- Co6SiSb (P4/mmm), -0.75% uniaxial strain along [001]: DFT (PBEsol) lattice constant a 3.566 Å, lattice constant c 6.975 Å, density 9.427 g/cm³, mean distance to the nearest neighbour 2.431 Å, shortest distance from Si to its first shell of neighbours 2.400 Å, longest distance from Si to its first shell of neighbours 2.521 Å
- In2AlN2As (P3m1), -2% biaxial strain in the (0001) plane: r2SCAN meta-GGA lattice constant a 3.574 Å, lattice constant c 18.50 Å, density 5.833 g/cm³, mean distance to the nearest neighbour 2.108 Å, shortest distance from As to its first shell of neighbours 2.334 Å, longest distance from As to its first shell of neighbours 2.659 Å
- Hf3PtS2Se6 (P2/m): HSE06+D3 lattice constant a 6.300 Å, lattice constant b 3.681 Å, lattice constant c 12.38 Å, density 7.338 g/cm³, mean distance to the nearest neighbour 2.562 Å, β of the conventional cell 90.92 °
- Na5HF4 (C2/m), -0.5% biaxial strain in the (010) plane: HSE06 hybrid DFT lattice constant a 10.90 Å, lattice constant b 3.312 Å, lattice constant c 8.048 Å, density 2.522 g/cm³, mean distance to the nearest neighbour 2.313 Å, shortest distance from Na to its first shell of neighbours 2.305 Å
- Y2S3 (Fddd), +1% biaxial strain in the (001) plane: r2SCAN meta-GGA lattice constant a 8.034 Å, lattice constant b 11.21 Å, lattice constant c 23.46 Å, density 3.447 g/cm³, mean distance to the nearest neighbour 2.728 Å, shortest distance from Y to its first shell of neighbours 2.723 Å [measured: unstrained Y2S3 (monoclinic, P21/m): density = 3.91 g/cm³]
- WCo₃Al₂ (No. 123): r2SCAN meta-GGA lattice constant a 2.741 Å, lattice constant c 9.362 Å, density 9.784 g/cm³, mean distance to the nearest neighbour 2.458 Å
- AuCd-type MoPt, +1% strain applied along the [100] axis: r2SCAN meta-GGA lattice constant a 4.520 Å, lattice constant b 2.724 Å, lattice constant c 4.940 Å, density 15.89 g/cm³, mean distance to the nearest neighbour 2.724 Å, shortest distance from Pt to its first shell of neighbours 2.724 Å [measured: MoPt (Pmma): a = 4.475, b = 2.729, c = 4.914 Å (on the paper's own axes); unstrained MoPt (phase not stated): density = 15.7 g/cm³ (approximate)]
- Mo2W2S7Te (P3m1), +1.6% uniaxial strain along [11-20]: HSE06+D3 lattice constant a 3.183 Å, lattice constant c 25.43 Å, density 6.717 g/cm³, mean distance to the nearest neighbour 2.411 Å, shortest distance from Mo to its first shell of neighbours 2.371 Å, longest distance from Mo to its first shell of neighbours 2.676 Å
- Be₃Zn₃S₄Te₂ (No. 156), (0001) biaxial strain, ε = -0.75%: HSE06 hybrid DFT lattice constant a 3.794 Å, lattice constant c 18.82 Å, density 4.296 g/cm³, mean distance to the nearest neighbour 2.247 Å, shortest distance from Zn to its first shell of neighbours 2.337 Å, longest distance from Zn to its first shell of neighbours 2.637 Å
- PbHg4S5 (I4/mmm), at 0.5 GPa: r2SCAN meta-GGA lattice constant a 4.001 Å, lattice constant c 27.55 Å, density 8.810 g/cm³, mean distance to the nearest neighbour 2.711 Å, shortest distance from S to its first shell of neighbours 2.668 Å, longest distance from S to its first shell of neighbours 2.862 Å
- Ge2O3 (R-3): rev-vdW-DF2 lattice constant a 4.909 Å, lattice constant c 19.66 Å, density 4.693 g/cm³, mean distance to the nearest neighbour 1.925 Å
- hexagonal perovskite BaNiO₃, (0001) biaxial strain, ε = +2%: HSE06 hybrid DFT lattice constant a 5.757 Å, lattice constant c 4.757 Å, density 5.936 g/cm³, mean distance to the nearest neighbour 2.067 Å, shortest distance from Ba to its first shell of neighbours 2.887 Å, longest distance from Ba to its first shell of neighbours 3.039 Å [measured: unstrained BaNiO3 (P63/mmc): a = 5.625, c = 4.82 Å (powder X-ray diffraction)]
- Zr2Nb3Fe (P63/mmc): DFT (PBE) lattice constant a 5.631 Å, lattice constant c 8.239 Å
- AuZnAs (No. 216): r2SCAN meta-GGA lattice constant a 6.128 Å, density 9.735 g/cm³, mean distance to the nearest neighbour 2.654 Å
- In₅Ga₃Se₇S (No. 156), P = 1.5 GPa: HSE06+D3 lattice constant a 3.859 Å, lattice constant c 32.54 Å, density 5.413 g/cm³, mean distance to the nearest neighbour 2.542 Å, shortest distance from In to its first shell of neighbours 2.595 Å, longest distance from In to its first shell of neighbours 2.761 Å
- CsK₂RhO₂ (No. 139), (001) biaxial strain, ε = +1%: HSE06 hybrid DFT lattice constant a 5.441 Å, lattice constant c 9.865 Å, density 3.934 g/cm³, mean distance to the nearest neighbour 2.376 Å, shortest distance from Cs to its first shell of neighbours 3.056 Å, longest distance from Cs to its first shell of neighbours 3.056 Å
- La2Y3ScO9 (P3m1): HSE06 hybrid DFT lattice constant a 3.707 Å, lattice constant c 17.64 Å, density 5.802 g/cm³, mean distance to the nearest neighbour 2.274 Å
- Nb₂MoIr₃Co₆ (No. 47): DFT (PBEsol) lattice constant a 3.688 Å, lattice constant b 3.695 Å, lattice constant c 11.06 Å, density 13.36 g/cm³, mean distance to the nearest neighbour 2.572 Å, shortest distance from Nb to its first shell of neighbours 2.522 Å
- SOF₂ (No. 14), P = 1 GPa: rev-vdW-DF2 lattice constant a 7.765 Å, lattice constant b 4.845 Å, lattice constant c 6.678 Å, density 2.341 g/cm³, mean distance to the nearest neighbour 1.540 Å, mean distance from the F site to its first shell of neighbours 1.634 Å
- Zr3Ge4 (Cmcm), -1% biaxial strain in the (100) plane: r2SCAN meta-GGA lattice constant a 3.805 Å, lattice constant b 9.958 Å, lattice constant c 13.73 Å, density 7.205 g/cm³, mean distance to the nearest neighbour 2.686 Å, shortest distance from Ge to its first shell of neighbours 2.595 Å
- TiO₂ (No. 194), P = 4 GPa: DFT (PBEsol) lattice constant a 5.829 Å, lattice constant c 9.495 Å, density 1.899 g/cm³, mean distance to the nearest neighbour 1.783 Å, shortest distance from O to its first shell of neighbours 1.783 Å, longest distance from O to its first shell of neighbours 1.783 Å [measured: TiO2 (rutile, P42/mnm) at ambient pressure: density = 4.2 g/cm³ (specific gravity)]
- NbRu₂Zn (No. 225): DFT (PBEsol) lattice constant a 6.113 Å, density 10.48 g/cm³, mean distance to the nearest neighbour 2.647 Å
- MnGe (No. 198), two-up, two-down spin sequence: DFT (PBEsol) lattice constant a 4.641 Å, density 8.478 g/cm³, mean distance to the nearest neighbour 2.353 Å [measured: MnGe (cubic B20, P213): a = 4.78 Å (1.8 K, neutron powder diffraction)]
- CdHgZn₂S₄ (No. 121), -2% strain applied along the [001] axis: HSE06 hybrid DFT lattice constant a 5.678 Å, lattice constant c 11.22 Å, density 5.249 g/cm³, mean distance to the nearest neighbour 2.410 Å, shortest distance from S to its first shell of neighbours 2.368 Å, longest distance from S to its first shell of neighbours 2.545 Å